Computed values

Q: What does SCAN give for orthorhombic WTiO4 (space group Cmmm) (remark: doubtful: it includes the strain energy of another functional's geometry)?
A: The formation energy is -2.63 eV/atom.

Q: What does AM05 give for A15 Mo3Ge (space group Pm-3n)?
A: The density of states within about 0.2 eV of the Fermi level is 0.517 states/eV per atom.

Q: What does r2SCAN+D3(BJ) give for CdAl2SnO6 (space group P-3m1) (+1.5% biaxial strain in the (0001) plane, other dimensions held)?
A: The mean distance to the nearest neighbour is 1.917 Å, the shortest distance from Al to its first shell of neighbours is 1.699 Å and the longest distance from Al to its first shell of neighbours is 1.909 Å.

Q: What does r2SCAN give for orthorhombic InAl3As4 (space group Amm2) (under biaxial strain of -0.5% in the (010) plane)?
A: The energy relative to the unstrained cell is 0.537 meV/atom and the mean in-plane stress, positive in tension is -0.728 GPa.

Task: estimate the HSE03 result for monoclinic Bi2RuFeO6 (space group C2/m) (at 1.5 GPa).
Answer: largest spin moment on one atom 4.181 μB

Task: estimate the HSE06@PBE result for orthorhombic ZnGeN2 (space group Pna2_1) (biaxially strained by +3% in the (001) plane, cell otherwise fixed).
Answer: computed smallest direct gap 2.753 eV
Measurements on unstrained ZnGeN2 (beta-NaFeO2-type orthorhombic, Pna21) find a band gap of 3.4 eV (powder, UV-vis diffuse reflectance).

Q: What does WC give for rhombohedral TaNbCN (space group R3m) (remark: doubtful: it includes the strain energy of another functional's geometry)?
A: The formation energy is -0.94 eV/atom.

Task: estimate the PBE result for a nanosheet of BiSbSeTe2 (remark: doubtful).
Answer: ionization energy 5.18 eV

Task: estimate the PBEsol result for rhombohedral Sn5GeSi4 (space group R3m).
Answer: lowest optical phonon at the zone centre (negative if imaginary) 27.06 cm⁻¹

Q: What does r2SCAN give for cubic Zr3Sn (space group Fm-3m) (ε_[111] = +3%, uniaxial)?
A: The density of states within about 0.2 eV of the Fermi level is 1.516 states/eV per atom, the mean Fermi velocity is 2.161 10⁵ m/s, the energy relative to the unstrained cell is 7.605 meV/atom and the uniaxial stress, positive in tension is 3.683 GPa.

Q: What does non-SCC DFTB (tight binding) give for monoclinic SiO2 (space group Cc)?
A: The volume is 14.3 Å³/atom.
Experimentally, it has a volume of 14.65 Å³/atom (diffraction).

Q: What does PBE give for SrLi4CTe (space group R3m) (at 9 GPa) (remark: without LO-TO splitting)?
A: The highest zone-center phonon frequency is 562 cm-1.

Task: estimate the PBE result for a nanosheet of AgBiCl4 (uniaxial ε = +2% along the shortest lattice translation).
Answer: electron affinity 4.96 eV

Task: estimate the MACE-MPA-0 (machine-learned potential) result for tetragonal Hf2GeTiO8 (space group P-4m2).
Answer: volume 10.8 Å³/atom

Task: estimate the PBEsol result for orthorhombic HfTi7Si8 (space group Pmmm).
Answer: lattice constant a 3.642 Å, lattice constant b 7.614 Å, lattice constant c 8.355 Å, density 5.291 g/cm³, mean distance to the nearest neighbour 2.624 Å and shortest distance from Si to its first shell of neighbours 2.587 Å

Task: estimate the PBEsol result for orthorhombic SrMgHfPbO6 (space group Pmm2).
Answer: volume 14.5 Å³/atom

Task: estimate the r2SCAN result for monoclinic Pb8S3Se5 (space group C2/m).
Answer: density 7.854 g/cm³, mean distance to the nearest neighbour 3.026 Å, lattice constant a 14.95 Å, lattice constant b 8.628 Å, lattice constant c 7.473 Å and β of the conventional cell 109.5 °

Task: estimate the MACE-MPA-0 (machine-learned potential) result for orthorhombic AlB2N3 (space group Cmc2_1) (under biaxial strain of -0.8% in the (010) plane).
Answer: volume 7.3 Å³/atom

Task: estimate the r2SCAN result for HgSe (space group P3221).
Answer: mean electronic relative permittivity 7.697
Measurements on HgSe (F-43m) find an electronic permittivity of 14 (2.4e+18 carriers per cm³, at 16300 nm, lattice part, derived from reflection minimum and measured electron mass, plasma reflection minimum).

Q: What does PET-OMAD-S (machine-learned potential) give for W2CSi (space group R-3m)?
A: The formation energy is 0.01 eV/atom.

Task: estimate the PBEsol result for tetragonal RuNiCuAl (space group P4mm).
Answer: lattice constant a 2.915 Å, lattice constant c 5.665 Å, density 8.632 g/cm³, mean distance to the nearest neighbour 2.473 Å, shortest distance from Ru to its first shell of neighbours 2.542 Å and longest distance from Ru to its first shell of neighbours 2.915 Å

Q: What does PBEsol give for a nanosheet of PbCl2 (fixed PbBr2 cell)?
A: The ionization energy is 7.18 eV.

Task: estimate the rev-vdW-DF2 result for orthorhombic SnGeS2 (space group Cmc2_1).
Answer: volume 23.2 Å³/atom

Q: What does PBEsol give for NiAl2O4 spinel (remark: without LO-TO splitting)?
A: The highest zone-center phonon frequency is 738 cm-1.
In experiments on NiAl2O4 (alloy, Fd-3m), the highest zone-centre phonon is 748 cm⁻¹ (nanostructure, Raman).

Task: estimate the SevenNet-0 (machine-learned potential) result for rhombohedral B2NP (space group R3m) (under biaxial strain of +3% in the (0001) plane).
Answer: lowest optical phonon at the zone centre (negative if imaginary) 268.6 cm⁻¹

Q: What does r2SCAN give for orthorhombic Sr2ZnBi2 (space group Ibam)?
A: The computed band gap is 0.00 eV.

Q: What does MACE-MPA-0+D3(BJ) (machine-learned potential) give for WSe3 (space group P-421m) (+1.6% biaxial strain in the (001) plane) (remark: doubtful: it relaxed to a cell whose proportions differ from the given one's by over 8%)?
A: The energy relative to the unstrained cell is 1.480 meV/atom and the mean in-plane stress, positive in tension is 0.473 GPa.

Task: estimate the PBE+D3(BJ) result for trigonal VPtSSe3 (space group P3m1) (under biaxial strain of -3% in the (0001) plane).
Answer: volume 18.9 Å³/atom

Task: estimate the MACE-MPA-0 (machine-learned potential) result for Sn4S2SeTe (space group C2/m).
Answer: lowest optical phonon at the zone centre (negative if imaginary) -37.00 cm⁻¹

Task: estimate the GW (G0W0@PBE) result for BP (space group F-43m) (on the lattice of BAs).
Answer: computed band gap 2.21 eV
When unstrained BP (zinc blende, F-43m) is measured, the band gap is 2.0 eV.

Task: estimate the PBE result for orthorhombic RuCo5 (space group Amm2) (under biaxial strain of -1.5% in the (100) plane).
Answer: density of states within about 0.2 eV of the Fermi level 1.139 states/eV per atom, spin polarisation near the Fermi level -13.35 % and largest spin moment on one atom 1.653 μB

Task: estimate the PBEsol result for La2TiGaO6 (space group R-3).
Answer: formation energy -3.05 eV/atom